Simulation summary

ZnHgSTe (P4/mmm) / MACE-MPA-0 (machine-learned potential) / lowest optical phonon frequency at Γ (imaginary shown as negative) -170.2 cm-1
Be₃CdO₄ (I4̄2m) / r2SCAN+rVV10 / calculated band gap Eg 3.64 eV
Bi₂Te₃ (bismuth(III) telluride) (R3̄m), (0001) biaxial strain, ε = -2.25% / PET-OMAD-S+D3(BJ) (machine-learned potential) / energy relative to the unstrained structure 5.015 meV atom⁻¹ / average in-plane stress (σxx + σyy)/2 (tensile > 0) -1.165 GPa
LiNiO₂ (lithium nickelate) (P4/mmm) / vdW-DF / heat of formation -1.34 eV per atom [lab value: LiNiO2 (R-3m): formation enthalpy -593.2 kJ/mol (powder, 298 K, high-temperature oxide melt drop solution calorimetry)]